DFT results

compound	symmetry	system	theory	remark	volume [Å³/atom]	experimental value
hexagonal SiO$_{2}$	P6$_{2}$22, hexagonal	-1.5% biaxial strain in the (11-20) plane	PET-OMAD-S (machine-learned potential)	-	13.7	unstrained SiO2 (P6222): volume 13.23 Å³/atom (diffraction)
trigonal NaAg$_{2}$Br$_{2}$I	P3m1, trigonal	+2% biaxial strain in the (11-20) plane	SevenNet-0 (machine-learned potential)	-	28.0	-
orthorhombic Mg$_{14}$SiBi	Amm2, orthorhombic	+1.5% biaxial strain in the (001) plane	DFT-PBE	-	23.2	-
tetragonal ordered Ga$_{0.5}$Al$_{0.5}$Bi	P$\bar{4}$m2, tetragonal	-	r2SCAN+rVV10	-	31.7	-
tetragonal PtPd$_{2}$NiSi$_{4}$	P4mm, tetragonal	-3.6% biaxial strain in the (001) plane	MACE-MPA-0 (machine-learned potential)	-	13.1	-
TiTaW6	Pmmm	+1.6% biaxial strain in the (001) plane	PET-MAD-S 1.6 (machine-learned potential)	-	16.5	-
orthorhombic Fe$_{5}$Ni$_{3}$	Cmmm, orthorhombic	-	EAM (force field)	doubtful: it relaxed to a cell whose proportions differ from the given one's by over 8%	11.6	-
cubic W$_{2}$CoNi	Fm$\bar{3}$m, cubic	at 6 GPa	DFT-PBEsol	doubtful	12.7	-
trigonal NaCoO$_{2}$	P$\bar{3}$m1, trigonal	-	MACE-MPA-0 (machine-learned potential)	-	10.0	-
Mn3Ga	Pm-3n	-	DFT-PBEsol	-	11.2	-
Li7Mg	P-6m2	+1.6% biaxial strain in the (0001) plane	DFT-PBEsol	doubtful: the k-mesh, or the interpolation on it, may be too coarse	20.6	-
tetragonal MnCoPd$_{3}$Ni$_{3}$	P$\bar{4}$m2, tetragonal	-1% biaxial strain in the (001) plane	CHGNet 0.3.0 (machine-learned potential)	-	12.9	-
monoclinic ordered NiGe$_{0.5}$Si$_{0.5}$	P2$_{1}$, monoclinic	-	DFT-PBEsol	-	11.9	-
trigonal ordered Hf$_{0.5}$Zr$_{0.5}$Cl$_{3}$	P312, trigonal	at 1.5 GPa	DFT (LDA)	-	20.7	-
hexagonal Ni$_{3}$V$_{2}$Sb$_{4}$	P6$_{3}$/mmc, hexagonal	-	DFT-PBE	-	17.7	-
ScTiN2	P4/mmm	-	DFT-r2SCAN	-	10.4	-